First-principles data

Crystal & Symmetry & Method & Volume [Å³/atom] & expt. \\
\hline
C$_4$H$_{16}$Br$_3$CeO$_4$ & P$\bar{1}$ & r2SCAN+rVV10 & 11.8 & - \\
FeNi & P63/mmc & r²SCAN & 11.2 & FeNi (P4/mmm): volume 11.49 Å³/atom (diffraction) \\
Rb$_2$NpF$_6$ & Cmcm & r²SCAN & 17.4 & - \\
Sr3SnN & Pm-3m & r2SCAN+rVV10 & 28.3 & - \\